At the r2SCAN level, the (11-20) surface of Ca2Cl3Br [P-6m2] (11.8 Å film) shows an E_surf of 0.14 J m-2.
According to PET-MAD-S 1.6+D3(BJ) (machine-learned potential), cubic ordered Cd0.75Zn0.25S [P-43m, #215] has a mean atomic volume of 23.4 Å^3/atom.
At the PBE level, K2NiF4-type FeSr2O4 shows a mean atomic volume of 13.3 Å^3/atom.
At the PBEsol level, the trigonal ordered CdSe0.5Te0.5 (11-20) surface [P3m1, #156] (t_film = 6.7 Å) shows an E_vac − E_VBM of 5.62 eV.
According to PBE+D3, Se_i (q = 0) in trigonal Se [P3221, #154] (27-atom host supercell) has a theoretical energy gap between occupied and unoccupied states of 0.093 eV.
At the r2SCAN+rVV10 level, V_Pt (q = 0) in cubic PtMg2Li [Fm-3m, #225] (vs. pure elements, 32 atoms/cell) (remark: doubtful: it includes the strain energy of another functional's geometry) shows a formation enthalpy of 3.05 eV.
At the PBEsol level, monoclinic NbTaAsP [Pc, #7] shows a theoretical energy gap between occupied and unoccupied states of 0.000 eV.
According to PBE, the rocksalt LaSb (001) surface [Fm-3m, #225] (t_film = 19.4 Å) has an E_vac − EF of 4.03 eV.
At the rVV10 level, PbSnSe2Te [R3m] shows a density of states within about 0.4 eV of the Fermi energy of 0.491 states/eV per atom.
According to r2SCAN, Ga_Al (q = 0) (site 1 of 3) in monoclinic Al5GaTi6 [C2/m, #12] (vs. pure elements, 36 atoms/cell) (remark: doubtful: it includes the strain energy of another functional's geometry) has a formation enthalpy of -0.18 eV.
At the PBEsol level, the (11-20) surface of TaNbN2 [P-6m2] (10.3 Å film) shows an E_vac − EF of 4.03 eV.
At the PBE level, Cl_S in rhombohedral ordered PbS0.5Se0.5 [R-3m, #166] (substitution level 1/7) shows a theoretical largest energy gap near the Fermi level of 0.510 eV and a theoretical energy gap between occupied and unoccupied states of 0.000 eV. Experimentally, undoped PbS0.5Se0.5 (alloy, Fm-3m) has a band gap of 0.33 eV (300 K).
According to LDA, Pb_Ta (3-fold site) in hexagonal NbTa2N3 [P-6, #174] (substitution level 1/12) has a density of states within about 0.4 eV of the Fermi energy of 0.161 states/eV per atom.
According to LDA, the orthorhombic ordered CdS0.5Se0.5 (100) surface [Pmn21, #31] (t_film = 4.2 Å) has an E_surf of 0.40 J m-2.
According to PBE, Ge_Si (q = 0) (6-fold site) in orthorhombic ordered Ge1.5Si1.5N4 [Imm2, #44] (vs. pure elements, 28 atoms/cell) has a formation enthalpy of 2.58 eV.
According to PBE, tetragonal ordered W0.5Mo0.5O3 [P4mm, #99] has a unit-cell edge length a of 5.314 angstrom and a unit-cell parameter c of 4.105 angstrom.
At the PBEsol level, the (110) surface of MoReS2Te2 [Imm2] (5.0 Å film) shows an E_surf of 0.63 J m-2.
At the PBE level, cubic ordered InSb0.75As0.25 [P-43m, #215] shows a ΔEf of -0.14 eV per atom.
At the PBE level, Cd_Be (q = 0) (site 1 of 2) in trigonal Be2Cd2S3Te [P3m1, #156] (32-atom host supercell) shows a theoretical energy gap between occupied and unoccupied states of 0.000 eV.
According to PBEsol+D3, Se_P (site 2 of 3) in monoclinic Ga2BP3 [Cc, #9] (substitution level 1/18) (remark: doubtful: it includes the strain energy of another functional's geometry) has a substitution energy of 0.72 eV.
At the HSE06 level, a two-dimensional (2D) nanosheet of GaInSSe shows a theoretical largest energy gap near the Fermi level of 2.308 eV and a theoretical energy gap between occupied and unoccupied states of 2.308 eV.
According to r2SCAN, the δ-WN (11-20) surface [P-6m2, #187] (t_film = 7.2 Å) has an E_vac − EF of 4.54 eV. Experimentally, WN (phase not stated) has a work function of 5 eV (capacitor top electrode material).
At the r2SCAN level, monoclinic SiGeCO6 [P2, #3] shows a me* of 0.62 m_e.
According to mBJ, Li3Sb [Fm-3m] has a theoretical largest energy gap near the Fermi level of 1.208 eV and a theoretical energy gap between occupied and unoccupied states of 1.208 eV. Measurements on Li3Sb (Fm-3m) find a band gap of 1.25 eV (β).
According to B3LYP, orthorhombic Ag2O3 [Fdd2, #43] has a theoretical largest energy gap near the Fermi level of 2.127 eV and a theoretical energy gap between occupied and unoccupied states of 2.127 eV.
According to r2SCAN+D3(BJ), rhombohedral ZrNCl [R-3m, #166] has a unit-cell edge length a of 3.604 angstrom, a unit-cell parameter c of 27.56 angstrom, a density ρ of 4.521 g/cc, a mean nearest-neighbour (NN) spacing of 2.336 angstrom and an average layer-to-layer distance of 9.186 angstrom. In the lab, ZrNCl (R-3m) shows a = 3.605, c = 27.672 Å (single crystal, single-crystal X-ray diffraction).
According to PBEsol, PbSi3C4 [P3m1] has a mean atomic volume of 12.1 Å^3/atom.
At the MACE-MPA-0 (machine-learned potential) level, a neutral Se interstitial in ZrTiSe4 [P2/m] (24-atom cell, from the pure elements) (remark: doubtful: it includes the strain energy of another functional's geometry) shows a formation enthalpy of 2.17 eV.
At the PBEsol level, a (110)-cut slab of Ni2Pt (~8 Å thick ({100} of the parent cubic lattice), outermost Pt replaced by Pd) shows a total magnetic moment per atom of 0.57 μ_B/atom.
At the PBE level, O_i (q = 0) in tetragonal AgO (32-atom host supercell) shows a theoretical energy gap between occupied and unoccupied states of 0.000 eV.
According to PBEsol, monoclinic Zr3Hf5C2N6 [Pm, #6] has a mean atomic volume of 11.7 Å^3/atom.
According to PBE, a neutral Au vacancy in AuCu3Sn4 [P2/m] (32-atom cell) has a density of states within about 0.4 eV of the Fermi energy of 0.377 states/eV per atom.